Simulation summary

beta-pyrochlore Os2RbO6, (001) biaxial strain, ε = -1.5% by PBEsol → volume 14.2 Å³/atom [experimental value: unstrained Os2RbO6 (Fd-3m): volume = 14.37 Å³/atom (300 K, diffraction)]
Si3C2Ge (P3m1), at 1.5 GPa by SCAN → computed band gap 0.00 eV